DFT (PBE) run on rhombohedral bismuth(III) telluride finished: length of lattice vector a = 4.441 Å, c = 33.145 Å; vs experimental value: a = 4.38, c = 30.6 Å (tellurobismuthite, natural mineral, trace Se, X-ray powder diffraction)
RPA run on intermetallic LaCu2 (P6/mmm), on the r2SCAN structure finished: E_f = -0.19 eV per atom
r2SCAN meta-GGA run on HgCr2Se4 (Fd-3m) finished: local spin moment on Cr = 2.95 μB; vs experimental value: ordered moment 3 μB (for Cr, 2 K, saturation magnetization per Cr ion)
vdW-DF-cx run on zinc-blende gallium(III) phosphide (F-43m) finished: longitudinal sound speed = 6.07 km s⁻¹, vT = 3.55 km s⁻¹, Debye temp. = 426 K; vs experimental value: longitudinal speed of sound 6.32 km/s (298 K), transverse speed of sound 3.75 km/s, Debye temperature 450 K (zincblende)
revPBE run on calcite-type GaBO3 (R-3c) finished: length of lattice vector a = 4.651 Å, c = 14.575 Å; vs experimental value: a = 4.566, c = 14.176 Å (single crystal, 100 K, single-crystal X-ray diffraction)
QSGW with the vertex run on NaGe3P3 (Pmc21), on the r2SCAN structure finished: calculated minimum direct energy gap = 2.35 eV
revTPSS run on fcc calcium finished: isotropic shear modulus = 8.94 GPa, aggregate Young's modulus = 22.9 GPa, Poisson's ratio (polycrystalline average) = 0.280, elastic tensor component C11 = 22.6 GPa, elastic tensor component C12 = 14.7 GPa, elastic tensor component C13 = 14.7 GPa; vs experimental value: shear modulus 7.85 GPa (348 K), Young's modulus 19.6 GPa (α (Cu type, fcc), 348 K), Poisson's ratio 0.3 (polycrystal, 298 K), C11 22.8 GPa (single crystal), C12 18 GPa
RPBE run on KAg2PS4 (I-42m) finished: length of lattice vector a = 6.709 Å, c = 8.902 Å; vs experimental value: a = 6.647, c = 8.169 Å (diffraction)